First-principles data

According to GGA-PBEsol, Ba2GePd (P2_1/m) has a bulk modulus K of 35 GPa.
At the r2SCAN meta-GGA level, the (1 1 0) facet of Au2BaSe4Sn (P422) shows a γ_surf of 0.36 J/m2.
According to r2SCAN meta-GGA, SiC (I-43d) has an E_f of 0.25 eV atom⁻¹. When SiC (phase not stated) is measured, the formation enthalpy is -65.3 kJ/mol (298 K, marked uncertain).
At the r2SCAN meta-GGA level, the (01-12) facet of ordered Mg0.5Cd0.5S (R32) shows a γ_surf of 0.36 J/m2.
At the r2SCAN meta-GGA level, B6GeHf4 (P-6m2) shows a magnetic moment per atom of 0.00 μ_B/atom.
At the r2SCAN meta-GGA level, Mo4NiS8 (P6_3mc) shows a bulk modulus K of 85 GPa.
According to r2SCAN meta-GGA, Tl2Ba3Mo3Re2O20 (I41/a) has a crystal density of 5.78 g/cm³, an energy relative to competing phases of 7 meV/atom and an energy of cohesion of 5.62 eV atom⁻¹.
According to r2SCAN meta-GGA, MnCoGe (Ima2) has a magnetic moment per atom of 1.45 μ_B/atom. In experiments on MnCoGe (Pnma), the saturation moment per atom is 1.29 μB (polycrystal, 2 K, magnetometry to 7 T).
According to r2SCAN meta-GGA, Ba2O6SbSm (Fm-3m) has a bulk modulus K of 141 GPa.
According to rev-vdW-DF2, bismuth selenobromide (BiSeBr) (P-3m1) has a computed direct band gap of 0.76 eV. Experiment gives BiSeBr (Pnma) a smallest direct gap of 1.54 eV (film, room-temperature photoluminescence peak).
According to GGA-PBEsol, IrTi (P4/mmm) has an E_f of -0.84 eV atom⁻¹.
At the HSE06 hybrid DFT level, GeLiRhTi (F-43m) shows a computed direct band gap of 2.27 eV and a computed Eg (with SOC) of 1.86 eV.
At the r2SCAN meta-GGA level, the (1 1 1) facet of Co2MnTa (Fm-3m) shows a γ_surf of 3.00 J/m2.
According to HSEsol, MgHfF6 (Fm-3m) has a magnetic moment per atom of 0.00 μ_B/atom.
According to the study of adsorption in HSE06+D4 (starting from r²SCAN+rVV10's structures), the (100) surface of Sr3GaSb3 (P21/c) has an adsorption energy ΔE_O calculated with HSE06+D4 of -0.22 eV, an adsorption energy ΔE_S calculated with HSE06+D4 of -1.38 eV and a HSE06+D4 adsorption energy difference (O minus S) of 1.16 eV.
According to r2SCAN meta-GGA, the (10-110) surface of MgTi4C2N3 (R-3m) has a molecular H2 adsorption energy (DFT, r2SCAN) of -0.12 eV.
At the r2SCAN meta-GGA level, AlC4NSi4 (Pmc2_1) shows a rigidity modulus of 184 GPa and a Young's modulus of elasticity of 433 GPa.
According to r2SCAN meta-GGA, the (1 0 0) facet of Al5Ru8Ta3 (P4/mmm) has a γ_surf of 2.77 J/m2.
At the r²SCAN+rVV10 level, a neutral Cu-site vacancy (V(Cu)) in chalcopyrite copper indium diselenide (I-42d) shows a net moment change per monovacancy (ΔM_vac) of 0.00 Bohr magnetons.
At the HSE06 hybrid DFT level, CrO3Rh (R32) shows a computed Eg of 3.09 eV.
At the DFT-LDA level, H in an interstitial position (H(i)) in pyrite-type nickel diphosphide shows an interstitial hydrogen binding energy of -0.71 eV, a volume change on inserting one H atom of 3.5 Å^3 and a change in total magnetic moment of the cell on adding one H atom of 0.00 Bohr magnetons.
At the r2SCAN meta-GGA level, HfGe2 (I41/amd) shows a magnetic moment per atom of 0.00 μ_B/atom.
At the r²SCAN+rVV10 level, Al4Ca4PrTb3Te16 (P1) shows an energy relative to competing phases of 23 meV/atom.
At the r²SCAN+U level, CuCrO2 (R-3m) shows a rigidity modulus of 61 GPa and a Young's modulus of elasticity of 165 GPa.